Calculated properties

Heusler Pd2MnAl in Fm-3m by r2SCAN => width of the hyperbolic range of photon energy 0.00 eV, chroma C* 9.9, lightness L* 75, redness a* 5, yellowness b* 8, least plasma energy over polarisations 7.38 eV
CdCu₂GeSTe₃ in #8 by r²SCAN+rVV10 with the gap of HSE06, with independent particles => film's extinction coefficient k at 365 nm 1.17, film's refractive index n at 365 nm 3.30
BaO₄Sr₃ in #221 by PBE0, of the electrons alone, at long wavelengths => birefringence 0.000, refractive index 1.855
Fe₂GaIr in #216 by r2SCAN => formation energy -0.26 eV per atom
CaNi₅Si₂ in #139 by r2SCAN => magnetic moment 0.00 μB per atom
Cl₆CsNb in #15 by r²SCAN+rVV10 => formation energy -1.86 eV per atom
A15 Nb3Al in Pm-3n by r2SCAN => formation energy -0.23 eV per atom; vs observed: formation enthalpy -77 kJ/mol (powder, 298 K, Knudsen effusion vapour pressure)
NiO₉Os₂Sr₃ in #164 by r2SCAN => largest atomic moment 1.71 μB, magnetisation 0.00 T, lead of parallel spins over the best other order -150 meV per magnetic atom
Ca₂O₈Ti₃ in #12 by r²SCAN+U => lattice thermal conductivity along a at 300 K by the Boltzmann equation in r2SCAN+U 4.07 W/(m K), lattice thermal conductivity along b at 300 K by the Boltzmann equation in r2SCAN+U 4.46 W/(m K), lattice thermal conductivity along c at 300 K by the Boltzmann equation in r2SCAN+U 5.32 W/(m K), lattice thermal conductivity in its best direction at 300 K by the Boltzmann equation in r2SCAN+U 5.33 W/(m K), free path beyond which half of the heat is carried at 300 K by the Boltzmann equation in r2SCAN+U 29.2 nm, mean lattice thermal conductivity with one isotope of each element at 300 K by the Boltzmann equation in r2SCAN+U 4.58 W/(m K)
In₂O₉Sc₄ in #165 by r2SCAN => formation energy -3.15 eV per atom
SrGeTeO6 in P312 by r2SCAN => lattice thermal conductivity along a at 300 K by the Boltzmann equation in r2SCAN 12.34 W/(m K), lattice thermal conductivity along b at 300 K by the Boltzmann equation in r2SCAN 12.34 W/(m K), lattice thermal conductivity along c at 300 K by the Boltzmann equation in r2SCAN 5.72 W/(m K), free path beyond which half of the heat is carried at 300 K by the Boltzmann equation in r2SCAN 35.4 nm, mean lattice thermal conductivity with one isotope of each element at 300 K by the Boltzmann equation in r2SCAN 10.31 W/(m K), share of the heat-carrying phonons' scattering that is by four-phonon collisions at 300 K by the Boltzmann equation in r2SCAN 4.8 %
Co₇Pd in #225 by r2SCAN => volume 11.5 Å³ per atom